{"formula": "Zn6SSe2Te3", "sg": "P3m1", "xc": "HSE", "calculated maximum bandgap in the neighbourhood of the Fermi energy [eV]": 1.460, "calculated electronic gap between occupied and empty levels [eV]": 1.460}
{"formula": "BeSb₂Si", "sg": "I-42d, No. 122", "case": "Ge_{Si} defect, 10% Ge substitution", "xc": "SCAN+rVV10", "calculated maximum bandgap in the neighbourhood of the Fermi energy [eV]": 0.445, "calculated electronic gap between occupied and empty levels [eV]": 0.445}
{"formula": "CaO₅V₂", "sg": "P2₁/m, No. 11", "case": "Lu_{Ca} defect, 1 in every 4 substituted", "xc": "GGA-PBEsol", "remark": "doubtful: it relaxed to a cell whose proportions differ from the given one's by over 8%", "calculated maximum bandgap in the neighbourhood of the Fermi energy [eV]": 0.269, "calculated electronic gap between occupied and empty levels [eV]": 0.000}
{"formula": "Ca₂IN", "sg": "P6₃/mmc, No. 194", "case": "La_{Ca} defect, 1 in every 16 substituted", "xc": "DD-r2SCANH", "calculated maximum bandgap in the neighbourhood of the Fermi energy [eV]": 3.242, "calculated electronic gap between occupied and empty levels [eV]": 0.000}
{"formula": "Al₇As₅N₂", "sg": "Cm, No. 8", "xc": "HSE", "calculated maximum bandgap in the neighbourhood of the Fermi energy [eV]": 0.384, "calculated electronic gap between occupied and empty levels [eV]": 0.384}
{"formula": "La₂NiO₆Ti", "sg": "R-3, No. 148", "xc": "HSE", "remark": "not the ground state", "calculated maximum bandgap in the neighbourhood of the Fermi energy [eV]": 4.152, "calculated electronic gap between occupied and empty levels [eV]": 4.152, "largest local magnetic moment (spin contribution) [μ_B]": 1.731, "experiment": "La2NiO6Ti (P21/c): ordered moment 2.05 μB (for Ni, 1.5 K, neutron powder diffraction)"}
{"formula": "BaF₆MnZn", "sg": "P312, No. 149", "case": "V_{F} (q = 0) defect, 27-atom supercell", "xc": "GW (G0W0 from r2SCAN)", "calculated maximum bandgap in the neighbourhood of the Fermi energy [eV]": 3.340, "calculated electronic gap between occupied and empty levels [eV]": 3.340}
{"formula": "2H-YCuO2", "sg": "P63/mmc", "xc": "HSE", "calculated maximum bandgap in the neighbourhood of the Fermi energy [eV]": 3.941, "calculated electronic gap between occupied and empty levels [eV]": 3.941, "experiment": "YCuO2 (phase not stated): optical gap 3.5 eV"}
{"formula": "Ba2BiNbO6", "sg": "R3", "case": "neutral Ba interstitial, 30-atom cell", "xc": "DSH", "calculated maximum bandgap in the neighbourhood of the Fermi energy [eV]": 2.809, "calculated electronic gap between occupied and empty levels [eV]": 1.256, "experiment": "Ba2BiNbO6 (double perovskite, R-3): band gap 2.8 eV (film, 300 K, UV-vis-NIR absorption)"}
{"formula": "Ga₄P₃Sb", "sg": "I-42m, No. 121", "xc": "mBJ", "calculated maximum bandgap in the neighbourhood of the Fermi energy [eV]": 1.739, "calculated electronic gap between occupied and empty levels [eV]": 1.739}
{"formula": "skippenite (Bi2Se2Te)", "sg": "R-3m", "case": "C substituting for Se, 1 in 14", "xc": "r2SCAN+D3(BJ)-ATM", "remark": "doubtful: the moment doesn't fit the electron count, so bands are partly filled on this k-mesh", "calculated maximum bandgap in the neighbourhood of the Fermi energy [eV]": 0.611, "calculated electronic gap between occupied and empty levels [eV]": 0.000, "experiment": "undoped Bi2Se2Te (alloy, R-3m): band gap 0.25 eV (ARPES at 10-80 K)"}
{"formula": "trirutile MgO₆Ta₂", "case": "Mn_{Mg} defect, 1 in every 4 substituted", "xc": "r2SCAN+rVV10", "calculated maximum bandgap in the neighbourhood of the Fermi energy [eV]": 1.361, "calculated electronic gap between occupied and empty levels [eV]": 1.361, "experiment": "MgO6Ta2 (P42/mnm): optical gap 4.28 eV (at an unstated temperature, from the absorption edge in transmission, on a single crystal)"}
{"formula": "Ba₂O₄Ti", "sg": "P2₁/c, No. 14", "case": "H_{O} defect (site 1 of 4), 1 in every 16 substituted", "xc": "GW (G0W0 from r2SCAN)", "calculated maximum bandgap in the neighbourhood of the Fermi energy [eV]": 3.510, "calculated electronic gap between occupied and empty levels [eV]": 2.136}
{"formula": "AlGa₂Li₃O₆", "sg": "C2/m, No. 12", "case": "Al_{Ga} (q = 0) defect, 36-atom supercell", "xc": "HSE", "calculated maximum bandgap in the neighbourhood of the Fermi energy [eV]": 6.526, "calculated electronic gap between occupied and empty levels [eV]": 6.526}
{"formula": "ThOHCl", "sg": "R-3m", "case": "neutral O vacancy, 32-atom cell", "xc": "HSE06+D3(BJ)", "calculated maximum bandgap in the neighbourhood of the Fermi energy [eV]": 3.338, "calculated electronic gap between occupied and empty levels [eV]": 1.412}
{"formula": "Al₂InNP₂", "sg": "Imm2, No. 44", "xc": "HSE", "calculated maximum bandgap in the neighbourhood of the Fermi energy [eV]": 1.718, "calculated electronic gap between occupied and empty levels [eV]": 1.718}
{"formula": "Se₂TeZn₃", "sg": "P3m1, No. 156", "case": "Br_{Se} defect (site 1 of 4), 1 in every 16 substituted", "xc": "r2SCAN+D4", "calculated maximum bandgap in the neighbourhood of the Fermi energy [eV]": 0.843, "calculated electronic gap between occupied and empty levels [eV]": 0.000}
{"formula": "Ga₂SnTe", "sg": "I-42d, No. 122", "case": "S_{Te} defect, 1 in every 10 substituted", "xc": "HSEsol", "calculated maximum bandgap in the neighbourhood of the Fermi energy [eV]": 0.777, "calculated electronic gap between occupied and empty levels [eV]": 0.777}
{"formula": "In4AlSb5", "sg": "I-4", "xc": "HSE", "remark": "doubtful: the k-mesh, or the interpolation on it, may be too coarse", "calculated maximum bandgap in the neighbourhood of the Fermi energy [eV]": 0.712}
{"formula": "Cd₃Hg₃MgS₇", "sg": "Cm, No. 8", "xc": "HSE", "calculated maximum bandgap in the neighbourhood of the Fermi energy [eV]": 1.438, "calculated electronic gap between occupied and empty levels [eV]": 1.438}
{"formula": "Ga2Al4P3As3", "sg": "P3m1", "case": "Be substituting for Al (site 4 of 4), 1 in 16", "xc": "TASK", "calculated maximum bandgap in the neighbourhood of the Fermi energy [eV]": 2.056, "calculated electronic gap between occupied and empty levels [eV]": 0.000}
{"formula": "Ge2O3", "case": "Se substituting for O in a sheet, 1 in 18", "xc": "HSEsol", "calculated maximum bandgap in the neighbourhood of the Fermi energy [eV]": 4.199, "calculated electronic gap between occupied and empty levels [eV]": 4.199}
{"formula": "Br₂Zn", "sg": "I-42d, No. 122", "case": "Ga_{Zn} defect, 1 in every 10 substituted", "xc": "HSE", "calculated maximum bandgap in the neighbourhood of the Fermi energy [eV]": 2.406, "calculated electronic gap between occupied and empty levels [eV]": 1.048, "total spin magnetic moment of the cell [μ_B]": 1, "largest local magnetic moment (spin contribution) [μ_B]": 0.348}
{"formula": "Mg₃S₄Te₂Zn₃", "sg": "P3m1, No. 156", "xc": "HSEsol", "calculated maximum bandgap in the neighbourhood of the Fermi energy [eV]": 0.989, "calculated electronic gap between occupied and empty levels [eV]": 0.989}
{"formula": "InCdGaF6", "sg": "P312", "case": "Cl substituting for F, 1 in 18", "xc": "HSE", "calculated maximum bandgap in the neighbourhood of the Fermi energy [eV]": 3.966, "calculated electronic gap between occupied and empty levels [eV]": 3.966}
{"formula": "GeIn₂NiO₆", "sg": "R3, No. 146", "case": "Ga_{Ge} defect, 1 in every 4 substituted", "xc": "HISS", "calculated maximum bandgap in the neighbourhood of the Fermi energy [eV]": 3.312, "calculated electronic gap between occupied and empty levels [eV]": 0.000, "total spin magnetic moment of the cell [μ_B]": 7, "largest local magnetic moment (spin contribution) [μ_B]": 1.771}
{"formula": "AlB₂N₃", "sg": "P-4m2, No. 115", "case": "Si_{B} defect (site 2 of 2), 12.5% Si substitution", "xc": "AM05", "calculated maximum bandgap in the neighbourhood of the Fermi energy [eV]": 2.485, "calculated electronic gap between occupied and empty levels [eV]": 0.000}
{"formula": "GaInSSe", "sg": "P2/m, No. 10", "case": "Pb_{In} defect, 1 in every 8 substituted", "xc": "r²SCAN", "calculated maximum bandgap in the neighbourhood of the Fermi energy [eV]": 0.433, "calculated electronic gap between occupied and empty levels [eV]": 0.000}
{"formula": "HKRb₂Te", "sg": "P4/mmm, No. 123", "case": "Bi_{Te} defect, 1 in every 8 substituted", "xc": "HISS", "calculated maximum bandgap in the neighbourhood of the Fermi energy [eV]": 1.513, "calculated electronic gap between occupied and empty levels [eV]": 1.172, "total spin magnetic moment of the cell [μ_B]": 1, "largest local magnetic moment (spin contribution) [μ_B]": 0.688}
{"formula": "AlGaSb₂", "sg": "P-4m2, No. 115", "xc": "LAK", "calculated maximum bandgap in the neighbourhood of the Fermi energy [eV]": 1.145, "calculated electronic gap between occupied and empty levels [eV]": 1.145}
{"formula": "Al₂As₄Ga₃Sb", "sg": "Cm, No. 8", "case": "V_{Ga} (q = 0) defect (site 2 of 3), 30-atom supercell", "xc": "HSE", "calculated maximum bandgap in the neighbourhood of the Fermi energy [eV]": 1.362, "calculated electronic gap between occupied and empty levels [eV]": 0.000}
{"formula": "GeS₂", "sg": "I-42d, No. 122", "case": "W_{Ge} defect, 1 in every 10 substituted", "xc": "r2SCAN0", "remark": "doubtful", "calculated maximum bandgap in the neighbourhood of the Fermi energy [eV]": 2.268, "experiment": "undoped GeS2 (phase not stated): band gap 3.4 eV"}